Formula, Space group, Functional, Remark, Volume [Å3/atom], experimental value
InAl3As3Sb, Cm, PBEsol, doubtful: two programs disagree under PBEsol, 25.6, -
SnSiGe2, Cm, PET-OMat-S (machine-learned potential), -, 25.5, -
anatase-type zirconium oxide, -, MACE-MPA-0 (machine-learned potential), -, 15.0, ZrO2 (P21/c): volume = 11.74 Å³/atom (diffraction)
Ga3As2Sb, Imm2, PBEsol, -, 24.5, -
TaNb, Pm-3m, PET-MAD-S 1.6 (machine-learned potential), -, 18.2, -
La2NiPd3Zn3Ge3, P3m1, PBEsol, -, 17.5, -
TiAl3-type NbGa3, -, PBE, -, 16.1, "volume = 15.65 Å³/atom (293 K, diffraction)"
In2Ga2AlAs5, R3m, PET-MAD-S 1.6 (machine-learned potential), -, 25.1, -